Formula, Space group, observed, Functional, Bulk modulus B [GPa]
KBe2(BO3)F2, R32, bulk modulus = 32 GPa (synchrotron powder XRD to 9.7 GPa), r²SCAN+rVV10, 55
YPdZn, Pnma, -, DFT-r2SCAN, 97
ordered Ta0.6Nb0.4, I4/mmm, -, DFT-r2SCAN, 192
Y4ThN5, C2/m, -, DFT-r2SCAN, 170